Compound	Symmetry	System	Theory	Remark	Theoretical band gap [eV]	experimental value
Mn3Co4Pd	P-4m2	-	r2SCAN meta-GGA	doubtful	0.00	-
IrAu5	C2/m	-	BLYP	-	0.00	-
C6H10Cl4N4Sn	P-1	-	HISS	-	2.75	-
Hf4Ag3PdCu4	Amm2	-	HSE06 hybrid DFT	-	0.00	-
CdHg2ZnTe4	I-4	under biaxial strain of +0.8% in the (001) plane	HSE06 hybrid DFT	-	0.76	-
Ta4ReSe10	Cm	-	HSE06 hybrid DFT	-	0.00	-
CrInO4	P-3m1	-	DFT (PBEsol)	-	1.56	-
VF4	P21/c	spins alternating (001) planes	HSE06+D3(BJ)	-	4.01	-
PtMoSe4	C2/m	-	GFN1-xTB (tight binding)	doubtful: it relaxed to a cell whose proportions differ from the given one's by over 8%	0.00	-
MgIn	C2/m	-	vdW-DF-cx	-	0.00	-
MnRuNi2Al4	P4/mmm	-	HISS	-	0.00	-
Nb2Ru2GeSi	Pmc21	-	OFR2	-	0.00	-
CoNiW2P4	P-3m1	+3% shear strain between [0001] and [1-100]	PBEsol+DMFT	-	0.00	-
BeMnO2	I-42d	-	mBJ	not the ground state	2.58	-
Sr2ZrPdO6	P4/mmm	P4/mmm ordered phase, 33% dissimilar pairs	mBEEF	-	0.00	-
Co3AgAl4	P3m1	lattice parameters set to Co3CuAl4 values	PBEsol+DMFT	-	0.00	-
YAlO2S	P4mm	under biaxial strain of -1.2% in the (001) plane	HSE06 hybrid DFT	-	4.68	-
IrCo3Ni3	R3m	-	DFT (PBEsol)	-	0.00	-
C6N4	P21/c	+0.8% biaxial strain in the (010) plane	MVS	-	2.37	-
La3Y2LuO9	P3m1	-	HSE06 hybrid DFT	-	4.97	-
In4GaAs3P2	Imm2	-	r2SCAN meta-GGA	-	0.00	-
Cd2Zn3SeSTe3	Cm	-	vdW-DF-C09	-	0.23	-
Ag2ZnSnSeTe3	Cm	-	HSE06 hybrid DFT	-	0.35	-
Ca3GeO	Imma	-	HSE06 hybrid DFT	-	0.62	optical gap = 0.8 eV (from a Tauc plot for a direct gap, at room temperature, by diffuse reflectance, on a pressed powder)